Calculated properties

Within LDA, rock-salt tin telluride (+1.5% uniaxial deformation along [111]) is found to have a volume per atom of 31.1 Å3/atom. When unstrained SnTe (Fm-3m) is measured, the volume is 31.45 Å³/atom (diffraction).

CaLa$_3$Ni$_2$Si$_2$ in No. 1 was studied in r2SCAN, where its volume per atom equals 23.8 Å3/atom.

Within PBEsol, PPbPt$_5$ in No. 123 ((110) in-plane biaxial strain of -2.4%) is found to have a volume per atom of 15.7 Å3/atom.

AuK$_3$S$_2$ in No. 155 was studied in PBEsol, where its volume per atom equals 39.0 Å3/atom.